cubic HgTe [F-43m] by HSE06 hybrid DFT => volume 35 Å³ per atom; vs experiment: volume 33.85 Å³/atom (diffraction)
Na2ThAs2 [P-3m1] by TPSS => volume 27 Å³ per atom
half-Heusler TiPtGe [F-43m], -1.5% biaxial strain in the (110) plane by PET-MAD-S 1.6 (machine-learned potential) => volume 17 Å³ per atom
Ba2LaTaO6 [R-3], +2.4% uniaxial strain along [1-100] by r2SCAN meta-GGA => volume 16 Å³ per atom
WMo2Ru2 [Fmm2] by SOGGA11 => volume 15 Å³ per atom
Y2C3N6 [C2/m], (001) biaxial strain, ε = +2.4% by LC-ωPBE => volume 13 Å³ per atom
Ba2Y2LiAg3 [I4mm] by DFT (PBEsol) => volume 28 Å³ per atom
Au6Cu [P4/mmm] by SevenNet-l3i5 (machine-learned potential) => volume 19 Å³ per atom
Ti3MoGe2 [P2/m] by MACE-MPA-0 (machine-learned potential) => volume 15 Å³ per atom
HfZrZnGa [F222] by PET-OMat-S (machine-learned potential) => volume 18 Å³ per atom
HfV4W [F-43m] by HSE06 hybrid DFT => volume 15 Å³ per atom
KCd2InSe4 [I-42m] by MACE-MPA-0 (machine-learned potential) => volume 33 Å³ per atom
Pb3Ge5 [Amm2] by DFT (PBEsol) => volume 29 Å³ per atom
KSeO2F [P21/m] by DFT (PBEsol) => volume 18 Å³ per atom
Ba3Be3AsP2H3 [R3] by SCAN+rVV10 => volume 18 Å³ per atom
In4AlPBi4 [I-4m2] by r²SCAN+SOC => volume 35 Å³ per atom